Formula, Symmetry, Case, Method, Remark, Result, measured
Y2Ni2Te, P-6m2, -, DFT (r2SCAN), -, volume 22.2 Å^3/atom, -
Y4Ni2SnGe4, P-1, "As_Ge center (8-fold site), substituted fraction x = 1/12", DFT (r2SCAN), -, density of states within about 0.4 eV of the Fermi energy 0.432 states/eV per atom, -
PbHfO3, P21/m, "(010) surface, 8.6 Å film", LAK, -, IP 5.46 eV, -
TaNb8(1 0 0) surface, I4/mmm, 4.9 Å thick, hybrid DFT (HSE06), doubtful: it includes the strain energy of another functional's geometry, specific surface energy 2.33 J m⁻², -
Cd3SSeTe, Cc, "(010) surface, 7.5 Å film", hybrid DFT (HSE06), -, computed bandgap 2.20 eV, -
AlSb, F-43m, "Re_Al center, substituted fraction x = 1/16", DFT (r2SCAN), -, lattice constant a 6.172 angstrom; average bond length at the dopant site (4 nearest neighbors) 2.599 angstrom; change in average atomic volume -0.260 %, -
TaNb4Se2S2, C2/m, -, DFT (r2SCAN), -, lattice constant a 13.73 angstrom; lattice parameter b 3.379 angstrom; c-axis length 9.565 angstrom; volumetric mass density 7.933 g/cm3; mean NN distance 2.553 angstrom; interaxial angle β in the conventional cell 133.0 degrees, -
UTcC2, Pnma, -, DFT (r2SCAN), -, lattice constant a 5.590 angstrom; lattice parameter b 3.155 angstrom; c-axis length 11.01 angstrom; volumetric mass density 12.31 g/cm3; mean NN distance 2.169 angstrom; closest atom–atom distance 2.091 angstrom, "a = 5.4, b = 3.22, c = 10.9 Å (on the paper's own axes)"